DFT results

Compound; Symmetry; System; experimental value; Theory; Remark; Volume [A^3/atom]
NbCo3Si5 (niobium cobalt silicide); I-4m2; -; -; SCAN+rVV10; -; 13.2
oxygen difluoride (OF2); I41/amd; at a pressure of 0.5 GPa; -; r²SCAN+D3(BJ); doubtful; 14.5
Li8WSe3O16; P2; -; -; PET-OMat-S (machine-learned potential); -; 10.4
MgB2Te4; I4/m; -; -; HSE06; -; 26.4
C40 vanadium disilicide; -; +2% [0001] uniaxial strain; unstrained VSi2 (P6422): volume 12.82 Å³/atom (diffraction); r2SCAN; -; 12.7
KSeO4; P-1; +2.25% uniaxial strain along [100]; -; PBEsol; -; 17.7
ordered Cd0.5Hg0.5Se; P4/mmm; -; -; r2SCAN; -; 23.5
Pb2CdHgSe4; I-42m; -; -; LDA; -; 32.9